Calculations on Ir₃Ru₂Si₁₀ (space group I4/mmm) (lattice parameters set to Ru₂Co₃Si₁₀ values) with DFT (LDA) yield a density of states within about 0.4 eV of the Fermi level of 0.376 states/eV per atom.

Calculations on yttrium hexaboride (space group Pm3̄m) with DFT-r2SCAN yield a Poisson's ratio (Hill average) of 0.280, a longitudinal speed of sound in a polycrystal of 9.014 km/s, a transverse speed of sound in a polycrystal of 4.983 km/s and an elastic Debye temperature of 773.6 K. In experiments on YB6 (Pm-3m), the Debye temperature is 706 K (CaB6-type cubic, single crystal, calorimetric, low-temperature specific heat).

Calculations on Au10InBi (space group C2) (-1% biaxial strain in the (100) plane) with DFT-PBEsol yield a longest distance from In to its first shell of neighbours of 2.988 Å and a strain normal to the (100) plane of 1.250 %.

With DFT-PBEsol, we obtain for a free-standing 2D crystal of CdPSe₃ a lowest optical phonon at the zone centre (negative if imaginary) of 14.32 cm⁻¹.

Calculations on AlBiO₃ (space group R3m) with PET-OMat-S (machine-learned potential) yield a volume of 11.5 Å³/atom.

With PBEsol+D3(BJ), we obtain for a free-standing 2D crystal of BiSbS₃ (in-plane strain: +6%, biaxial) (remark: doubtful: the gap is so narrow that the bands may be inverted) a mean electron mass of 0.14 m_e.

With DFT-PBEsol, we obtain for a free-standing 2D crystal of molybdenum diselenide (in-plane strain: +1%, biaxial) a calculated band gap of 1.48 eV.

With SevenNet-l3i5 (machine-learned potential), we obtain for CuNi (space group Pm3̄m) an energy relative to the P-6m2 structure of 38.27 meV/atom.

With DFT-PBEsol, we obtain for Sn₂CuAu (space group P3̄m1) (-3.6% uniaxial strain parallel to [0001]) a lattice constant a of 4.276 Å, a lattice constant c of 5.044 Å, a density of 10.35 g/cm³, a mean distance to the nearest neighbour of 2.624 Å, a shortest distance from Sn to its first shell of neighbours of 2.726 Å and a longest distance from Sn to its first shell of neighbours of 2.821 Å. Experimentally, unstrained Sn2CuAu (P-3m1) has a = 4.26, c = 5.269 Å (single crystal, X-ray diffraction).

Calculations on ZnPbSSe (space group Pmm2) with DFT-PBE yield a volume of 29.2 Å³/atom.

With DFT-PBE, we obtain for PtPdIr2Si4 (space group Pm) an energy of formation of -0.69 eV/atom.

Calculations on hafnium tetrachloride (space group P2/c) (under biaxial strain of -0.75% in the (001) plane) with PBE+D3(BJ) yield a lattice constant a of 6.259 Å, a lattice constant b of 7.332 Å, a lattice constant c of 6.182 Å, a density of 3.944 g/cm³, a mean distance to the nearest neighbour of 2.376 Å and a shortest distance from Cl to its first shell of neighbours of 2.308 Å. When HfCl4 (P2/c) is measured, a = 6.327, b = 7.377, c = 6.2 Å (diffraction, on the paper's own axes). When unstrained HfCl4 (P2/c) is measured, the density is 3.9 g/cm³.